Computed values

rock-salt gallium(III) nitride, uniaxial ε_[111] = +1.6%, ε_⊥ = 0 by HSE06@PBE => calculated E_g^dir 3.144 eV [experiment: unstrained GaN (wurtzite, P63mc): band gap = 3.51 eV (2 K)]
ordered HfGe0.5Si0.5O4 (space group I-4), +1.6% biaxial strain parallel to (001), zero out-of-plane strain by GGA-PBE => calculated E_g^dir 4.376 eV